AsIRa2 in R-3m (-1% uniaxial strain parallel to [11-20]) was studied in DFT (PBEsol), where its calculated band-gap energy equals 1.10 eV.

La2Rb2SSe3 in P3m1 was studied in SevenNet-0+D3(BJ) (machine-learned potential), where its heat of formation equals -1.89 eV/atom.

CHfNZr in P-6m2 was studied in PET-MAD-S 1.6 (machine-learned potential), where its heat of formation equals -1.41 eV/atom.

O4SrTe in R-3m was studied in r2SCAN meta-GGA, where its me* equals 0.45 m_e.

corundum-type In2O3 in R-3c (+1.5% biaxial strain in the (11-20) plane, other dimensions held) was studied in DFT (PBEsol), where its ΔE vs. the undeformed cell equals 6.187 meV per atom and its mean biaxial stress (tension positive) equals 5.011 GPa.

Within PET-MAD-S 1.6 (machine-learned potential), Ca3Cu2Sr in P4mm (remark: without LO-TO splitting) is found to have a top zone-centre optical mode of 179 1/cm.

Within r2SCAN meta-GGA, CoSiTi in P-62m (+1.2% uniaxial strain parallel to [11-20]) (remark: without LO-TO splitting) is found to have a top zone-centre optical mode of 453 1/cm.

beta-N4Si3 (+1% equibiaxial strain in (0001)) was studied in PET-OMat-S (machine-learned potential), where its lattice thermal conductivity at room temperature, averaged over x, y and z equals 155.9 W m-1 K-1, its in-plane (⊥ c) lattice thermal conductivity at room temperature equals 111.5 W m-1 K-1, its lattice thermal conductivity parallel to c (300 K) equals 244.7 W m-1 K-1 and its orientation-averaged phonon thermal conductivity at room temperature for isotopically pure material equals 162.8 W m-1 K-1. When unstrained N4Si3 (P63/m) is measured, the thermal conductivity is 69 W/(m K) (in the basal plane, 300 K). When unstrained N4Si3 (β, P63/m) is measured, the thermal conductivity is 0.3 W/(cm K) (ceramic, 298 K, hot-pressed) and the thermal conductivity is 180 W/(m K) (along c, individual grain in sintered ceramic, thermoreflectance microscopy).

Mg2Zn3Te5 in I-4m2 was studied in BLYP, where its calculated band-gap energy equals 1.50 eV.

CaTi2Ga4 in I4/mmm was studied in DFT-LDA (remark: doubtful: the average over energy may be far from the value at the Fermi level itself, and can even change the other way), where its density of states N(E) averaged over approximately EF ± 0.2 eV equals 0.843 states/eV per atom.

Within PBE0, Bi2O2Se in I4/mmm (10 GPa) is found to have a calculated band-gap energy of 1.88 eV.

Within r2SCAN meta-GGA, CdMg2O5Zn2 in R-3m (+1.5% uniaxial strain parallel to [1-100]) is found to have a unit-cell parameter c of 37.71 angstrom, a crystallographic density Dx of 5.999 g/cm3, a mean nearest-neighbour (NN) spacing of 2.140 angstrom, a shortest O–X distance (X in the first shell) of 2.105 angstrom, a longest O–X distance (X = first-shell neighbor) of 2.340 angstrom and a mean lateral strain ε_lat of -0.401 %.